Benchmark for Ba5Gd8Co4O21 (I4/m)

Volume. Calculations give 14.65 Å³/atom with r2SCAN+U. In the lab it is 14.65 Å³/atom (298 K, diffraction).